[HSE06 hybrid DFT] SrCaFeSnO₆ (space group F4̄3m, #216): electronic density of states near the Fermi level (within about 0.2 eV) = 0.103 states/eV per atom, spin polarization near the Fermi level = 100 %, maximum spin magnetic moment on a single atom = 3.720 μ_B
[HSE06 hybrid DFT] NaScAg₂Cl₆ (space group R3, #146), at 6 GPa (remark: doubtful): harmonic average of the effective mass of holes over crystal directions = 4.522 mₑ
[PET-OMat-S (machine-learned potential)] GdYP₂ (space group R3̄m, #166): Voigt–Reuss–Hill shear modulus = 51.20 GPa, VRH-averaged elastic modulus E = 126.4 GPa, second-order elastic constant C11 = 143.7 GPa, second-order elastic constant C12 = 40.58 GPa, second-order elastic constant C13 = 53.60 GPa, second-order elastic constant C33 = 130.4 GPa
[GGA-PBEsol] Nb₅Mo (space group Cmmm, #65), at 16 GPa: electronic density of states near the Fermi level (within about 0.2 eV) = 1.079 states/eV per atom
[GGA-PBEsol] ordered Si₀.₅Ge₂.₅N₄ (space group Pm, #6): calculated E_g^dir = 2.374 eV
[r2SCAN meta-GGA] InB₃NP₃ (space group Pm, #6): mean atomic volume = 13.4 Å3/atom
[r2SCAN+rVV10] BaCoC2O6 (space group R-3m), spins ferromagnetic: net magnetic moment μ = 0.30 μB/atom
[r2SCAN meta-GGA] GaAsS₄ (space group I4̄, #82), on the lattice of InAsS4: second-order elastic constant C33 = 35.53 GPa, second-order elastic constant C44 = 20.32 GPa, VRH Poisson's ratio = 0.152, longitudinal acoustic velocity (polycrystalline average) = 3.387 km s⁻¹, polycrystalline transverse sound velocity = 2.170 km s⁻¹, Θ_D (elastic) = 238.5 K
[GGA-PBEsol] PtCoGeSi (space group Pm, #6): ΔE_f = -0.57 eV/atom
[PET-OMAD-S+D3(BJ) (machine-learned potential)] C₈H₂₀Cl₄Se₂Sn (space group P2₁/c, #14): mean atomic volume = 11.1 Å3/atom; vs measured: volume 11.92 Å³/atom (120 K, diffraction)
[r2SCAN meta-GGA] HfZr₂Pt₄Ge₂Si₂ (space group Immm, #71): Θ_D (elastic) = 344.0 K
[r2SCANh+SOC] Ag₃LaGa₂O₆ (space group C2/m, #12), +2% uniaxial strain along [100]: calculated E_g = 2.10 eV
[HISS] Fe₅CoRh₂ (space group I4/mmm, #139), -1.5% biaxial strain in the (001) plane: electronic density of states near the Fermi level (within about 0.2 eV) = 0.161 states/eV per atom, spin polarization near the Fermi level = 2.02 %, maximum spin magnetic moment on a single atom = 3.389 μ_B
[GGA-PBEsol] Ti₂MnPt₂CuSn₂ (space group P4̄m2, #115): B_0 = 145 GPa
[r2SCAN meta-GGA] Nb₃C₂ (space group P4/mbm, #127): crystal density = 8.292 g/cc, average distance from each atom to its closest neighbor = 2.317 angstrom, a-axis lattice constant = 6.179 angstrom, unit cell dimension c = 3.176 angstrom, first-shell ⟨d⟩ at the C site = 2.309 angstrom
[MACE-MPA-0 (machine-learned potential)] In₃P₂Sb (space group I4/mmm, #139): Voigt–Reuss–Hill shear modulus = 27.14 GPa, VRH-averaged elastic modulus E = 70.98 GPa, second-order elastic constant C11 = 99.08 GPa, second-order elastic constant C12 = 57.74 GPa, second-order elastic constant C13 = 28.11 GPa, second-order elastic constant C33 = 127.8 GPa
[GGA-PBEsol] Y₄Sc₃ (space group I4/mmm, #139): mean atomic volume = 27.6 Å3/atom
[DFT-LDA] CSe₂ (carbon diselenide) (space group P4₂/mnm, #136), at 3 GPa: calculated E_g = 0.94 eV
[HSEsol+SOC] La₂Sc₂HfZrPt₄ (space group C222, #21): electronic density of states near the Fermi level (within about 0.2 eV) = 0.668 states/eV per atom
[r2SCAN+D3(BJ)] 3R-Nb₂CS₂: a-axis lattice constant = 3.277 angstrom, unit cell dimension c = 25.45 angstrom, crystal density = 5.514 g/cc, average distance from each atom to its closest neighbor = 2.335 angstrom; vs measured: a = 3.274, c = 25.465 Å (diffraction)
[evGW@r2SCAN] ordered PbSe₀.₅Te₀.₅ (space group Fd3̄m, #227): calculated E_g = 0.93 eV; vs measured: PbSe0.5Te0.5 (alloy, Fm-3m): band gap 0.3 eV (300 K, optical gap)
[HSE06 hybrid DFT] Sr₂In₆Ge (space group P3̄m1, #164): electronic density of states near the Fermi level (within about 0.2 eV) = 0.425 states/eV per atom, Voigt–Reuss–Hill shear modulus = 17.85 GPa, VRH-averaged elastic modulus E = 46.63 GPa, second-order elastic constant C11 = 64.01 GPa, second-order elastic constant C12 = 27.27 GPa, second-order elastic constant C13 = 29.60 GPa
[PBEsol+D3(BJ)] GeS₂ (germanium disulfide) (space group I4̄2d, #122) (remark: doubtful: it relaxed to a cell whose proportions differ from the given one's by over 8%): mean atomic volume = 21.5 Å3/atom; vs measured: volume 22.88 Å³/atom (diffraction)
[HSE06 hybrid DFT] Sr₂NbN₃ (space group C2/c, #15), +2% biaxial strain in the (001) plane, other dimensions held: calculated E_g = 3.43 eV